First-principles data

SnZn2SeSCl4 (Pcca) by r2SCAN+rVV10 with independent particles and HSE06's gap, at 589 nm → birefringence Δn at 589 nm for a photon energy below the direct gap 0.001, index of refraction at λ = 589 nm (if hν is below the direct bandgap) 2.13
Nb3LiSbBr3Cl4 (P3m1) by r2SCAN+rVV10 → atomic volume 24.4 Å³ per atom
AgYTe2 (P-42_1m), temperature: 300 by r2SCAN+rVV10 → r2SCAN Boltzmann-transport lattice thermal conductivity κ_l along the best-conducting direction at 300 K 1.14 W m⁻¹ K⁻¹, lattice contribution to the thermal conductivity at 300 K (directional average, single isotope per element, r2SCAN + BTE) 1.14 W m⁻¹ K⁻¹, r2SCAN BTE 4ph share of heat-carrying phonon scattering at T = 300 K 12.8 %, thermal-conductivity-weighted median phonon mean free path at 300 K from r2SCAN BTE calculations 21.6 nm, lattice thermal conductivity κ_a at 300 K from r2SCAN BTE calculations 1.14 W m⁻¹ K⁻¹, component of the lattice thermal conductivity tensor along b at 300 K (DFT-r2SCAN, BTE) 1.14 W m⁻¹ K⁻¹
TiNaOF3 (Cmc2_1) by r2SCANh → atomic volume 13.2 Å³ per atom
BeMgSe2 (P-4m2), temperature: 300, grain: 20 by r2SCAN+rVV10 → r2SCAN Boltzmann-transport lattice thermal conductivity κ_l along the best-conducting direction at 300 K 27.66 W m⁻¹ K⁻¹, lattice contribution to the thermal conductivity at 300 K (directional average, single isotope per element, r2SCAN + BTE) 27.82 W m⁻¹ K⁻¹, r2SCAN BTE 4ph share of heat-carrying phonon scattering at T = 300 K 8.0 %, thermal-conductivity-weighted median phonon mean free path at 300 K from r2SCAN BTE calculations 87.2 nm, lattice thermal conductivity κ_a at 300 K from r2SCAN BTE calculations 27.66 W m⁻¹ K⁻¹, component of the lattice thermal conductivity tensor along b at 300 K (DFT-r2SCAN, BTE) 27.66 W m⁻¹ K⁻¹
ordered Mg0.5Zn0.5In2GeP4 (P-42m) by r2SCAN → magnetic moment 0.00 Bohr magnetons per atom
Re2Os3Ag (P-6m2) by r2SCAN+rVV10 → formation enthalpy 0.08 eV atom⁻¹
Ga12CdCs4Sb6P4 (Cm) by r2SCAN → shear modulus 40 GPa, elastic modulus 94 GPa
Li2SiSb (P4/mmm), (221) surface by r2SCAN → E_vac − E_F 3.60 eV
Al3Os2WGe2 (P4/mmm), (1 1 0) surface by r2SCAN → E_vac − E_F 4.78 eV
Ti3Se4 (P6_3/m), (11-20) surface by PBEsol → E_vac − E_F 4.46 eV
Sn13In10Ba4 (I-43m) by r2SCAN → lowest optical phonon frequency 19 1/cm, frequency of the highest optical mode at q = 0 neglecting LO–TO splitting 184 1/cm, frequency ω for in-phase motion of barium and its periodic copies 36 1/cm
HfO2 (Pnma) by PBE0 → calculated E_g (direct) 7.04 eV, calculated E_g^SOC 7.04 eV, density 8.21 g cm⁻³, ΔE vs. competing phases 115 meV atom⁻¹; vs experiment: HfO2 (monoclinic, P21/c): smallest direct gap = 5.61 eV (powder, 300 K, diffuse reflectance); HfO2 (phase not stated): band gap = 6.0 eV (gate dielectric), density = 10.2 g/cm³
Ba3MgTe2S3 (P-62m), temperature: 600, bands: hse06, carriers: electrons, doping: 19 by r2SCAN's bands fitted to HSE06's (with spin-orbit coupling) → electronic band gap used (HSE06 hybrid functional, spin-orbit effects included) 0.64 eV
GaAuZn2Te4 (I-42m), (1 0 1) surface by r2SCAN+rVV10 (remark: perhaps lowered by a distortion) → surface energy σ 0.45 J m⁻²
6H-GaP (P6_3mc), (11-21) surface by r2SCAN → surface energy σ 0.99 J m⁻²; vs experiment: GaP (zinc-blende, F-43m): surface energy = 1.9 J/m² ((110) face)
ordered Cs0.5Li0.5BeI1.5Br1.5 (P1) by r2SCAN+rVV10 → atomic volume 31.8 Å³ per atom
PtGd3P3 (P6_3/mmc) by HSE06 → calculated band gap 0.00 eV
FeSrP2O7 (P2_1/c) by r2SCAN+U, with HSE06's ε∞ → static dielectric constant ε_0 7.5
Sc5O7 (C2/m) by r2SCAN → r2SCAN plasma frequency 2.48 eV, r2SCAN resistivity of a square wire of width 8 nm at 300 K 42.7 μΩ·cm, phonon-limited resistivity at 77 K from the Ziman formula (r2SCAN) 2.86 μΩ·cm, τ_Drude (300 K, r2SCAN) 14.2 fs, r2SCAN relative temperature coefficient of the electron-phonon resistivity, d(ln ρ)/dT, at 300 K 0.480 % per K, resistivity ratio of the least conductive to the most conductive direction at the r2SCAN level 6.27
CaTiO3 (R-3), (2-1-13) surface by r2SCAN → surface energy σ 0.98 J m⁻²
NbCuAgCsTe4 (Ama2) by r2SCAN → formation enthalpy -0.61 eV atom⁻¹
Tl2NiTiO6 (P21/c), (112) surface by r2SCAN → surface energy σ 1.05 J m⁻²
Au6Pt2Pd19O30 (Cmmm) by r2SCAN → density 8.98 g cm⁻³, ΔE vs. competing phases 37 meV atom⁻¹, atomisation energy per atom 3.86 eV atom⁻¹, density of states at the Fermi level 0.13 per eV per atom
Ca4Tm9O8H4F15 (P63mc) by r2SCAN → formation enthalpy -3.79 eV atom⁻¹
Lu2SiO5 (P2_1/c) by r2SCAN → atomic volume 12.1 Å³ per atom; vs experiment: volume = 12.04 Å³/atom (diffraction)
TiWRu4BeSi (R3m), temperature: 300 by Boltzmann equation in PET-MAD, on a structure that the potential relaxed and DFT didn't → ratio of coherences' conductivity κ_C to total lattice thermal conductivity at 300 K (Boltzmann equation, machine-learned force field) 1.19 %, proportion of heat-carrying phonon scattering due to 4-phonon interactions at 300 K (Peierls-Boltzmann equation, machine-learning force field) 2.7 %, Λ_50 at 300 K (phonon BTE, MLIP) 39.8 nm, lattice contribution to the a-axis thermal conductivity at 300 K (MLFF + BTE) 12.86 W m⁻¹ K⁻¹, b-axis lattice thermal conductivity at 300 K (machine-learned interatomic potential, phonon BTE) 12.86 W m⁻¹ K⁻¹, lattice thermal conductivity along [001] at 300 K obtained by solving the BTE with MLIP force constants 9.84 W m⁻¹ K⁻¹
FeMn8Ge7N16 (I-4) by r2SCAN → max. atomic moment 3.76 μB, net magnetization 0.13 T, absolute DOS spin polarization at E_F 96 %, magnetic energy difference ΔE = E_other − E_FM (lowest-energy other order) -326 meV per magnetic atom
tetragonal zircon VBiO4 by r2SCAN → density 6.26 g cm⁻³, ΔE vs. competing phases -61 meV atom⁻¹, atomisation energy per atom 5.17 eV atom⁻¹; vs experiment: density = 6.25 g/cm³ (dreyerite, X-ray)
SnBa2O2S2 (I4/mmm) by r2SCAN+rVV10 → shear modulus 40 GPa, elastic modulus 102 GPa
Ag2MgGeTe4 (Pc) by perturbation theory (r2SCAN) → ε_∞ (AMSET input) 8.9
ordered NaTa0.5Nb0.5O2 (P-6m2) by r2SCAN → calculated band gap 1.51 eV